DFT results

Compound	Symmetry	System	Theory	Remark	Result	lab value
Sn4SbTe2	R-3m	-	r2SCAN+rVV10	-	net moment 0.00 μB per atom	-
Sn3Sc	Cmcm	-	DFT-r2SCAN	-	density 6.73 g/cm³; energy above competing phases 27 meV/atom; states at Fermi level 0.38 per eV per atom	-
TiPdCl6(112) surface	I4122	-	DFT-r2SCAN	on (112), next to Cl and Pd	energy of H2's fragments side by side in r2SCAN -0.07 eV	-
TiBeN2	Pna21	-	r2SCANh	-	calculated band gap 3.43 eV	-
Sc5Zr2Ta3Os10	R3m	(11-23) surface	DFT-r2SCAN	-	surface energy 2.92 J/m²	-
CdRu2Cr3Ge	P4/nmm	-	DFT-r2SCAN	-	energy of formation 0.04 eV per atom	-
Bi15RhY32Sb16	Pm-3m	-	DFT-r2SCAN	-	density 6.84 g/cm³; energy above competing phases 28 meV/atom; cohesive energy 4.54 eV/atom; states at Fermi level 0.08 per eV per atom	-
Dy2CF2	P-3m1	face: (0 0 1)	DFT-r2SCAN	-	share of the equilibrium shape on {001} 53 %	-
Tc2Si	I4/mmm	-	DFT-r2SCAN	-	shear modulus 151 GPa; Young's modulus 387 GPa	-
D019 trititanium aluminide	-	-	DFT-r2SCAN	-	volume 16.6 Å³ per atom	volume = 16.72 Å³/atom (300 K, diffraction)
CuZnTi4N3	P3m1	(0001) surface	RPBE	-	adsorption energy of O by RPBE 0.03 eV; adsorption energy of CO by RPBE -0.72 eV; adsorption energy of O less that of CO by RPBE 0.75 eV	-
Re3VN2	P-6m2	-	DFT-r2SCAN	-	energy of formation -0.53 eV per atom	-
LiTi2CO2	Cmc21	no spin	DFT-r2SCAN	-	density 4.22 g/cm³; cohesive energy 6.29 eV/atom; states at Fermi level 0.202 per eV per atom	-
Sc6B8NF	R3m	-	DFT-r2SCAN	-	mean surface energy of the equilibrium shape 0.75 J/m²; share of the equilibrium shape on its main form of face 78 %; flatness of the equilibrium shape 7.14; elongation of the equilibrium shape 1; sphericity of the equilibrium shape 0.53; formation energy of a 5 nm particle -1.154 eV per atom	-
In7AlS8	Pm	(102) surface	r2SCAN+rVV10	-	surface energy 0.70 J/m²	-
V3Pt6NbTe3Se9S8	P3	-	DFT-r2SCAN	the magnetic order is undecided	net moment 0.13 μB per atom	-
Hf4C2O	C2/m	-	DFT-r2SCAN	-	shear modulus 121 GPa; Young's modulus 301 GPa	-
Mo3N2(10-10) surface	P63/mmc	-	DFT-r2SCAN	-	work function 4.87 eV	-
OsMgB2	Pnma	-	DFT-r2SCAN	-	energy of formation -0.18 eV per atom	-
Sc12K2Ge3S12	C2/m	-	DFT-r2SCAN	-	energy of formation -1.88 eV per atom	-
ScBO3	Cmcm	-	DFT-HSE06	-	calculated least direct gap 6.10 eV	-
BiAsS4	P21	-	r2SCAN+rVV10	-	density 4.42 g/cm³; energy above competing phases 72 meV/atom; cohesive energy 3.17 eV/atom	-
HfAg2O3	C2/m	-	DFT-r2SCAN	-	shear modulus 25 GPa; Young's modulus 69 GPa	-
MoHfN3	Cmcm	-	DFT-r2SCAN	-	shear modulus 153 GPa; Young's modulus 393 GPa	-
Al21NiAcNa2O35	P-1	-	DFT-r2SCAN	-	volume 10.2 Å³ per atom	-
Eu2Hf2O7 (europium hafnate)	Fd-3m	-	DFT-HSE06	the magnetic order is undecided	net moment 1.09 μB per atom	-
Zn3N2 (trizinc dinitride)	P-3m1	-	DFT-r2SCAN	-	mean surface energy of the equilibrium shape 0.56 J/m²; share of the equilibrium shape on its main form of face 56 %; flatness of the equilibrium shape 2.43; elongation of the equilibrium shape 1; sphericity of the equilibrium shape 0.76; formation energy of a 5 nm particle 0.085 eV per atom	-
CrNb15C16	Im-3m	-	DFT-r2SCAN	-	shear modulus 204 GPa; Young's modulus 500 GPa	-
TaCsSb2(101) surface	I-42d	-	r2SCAN+rVV10	may be polar	surface energy 0.36 J/m²	-
TaHf4ScSi4	P4/mnc	-	DFT-r2SCAN	-	energy of formation -0.81 eV per atom	-
UPt3	P63/mmc	-	DFT-r2SCAN	-	net moment 0.47 μB per atom	-
LiP3H2	Cc	-	derived from HSE06, and from the study of doping limits (r2SCAN, against HSE06's band edges)	-	span between the two doping limits 1.45 eV	-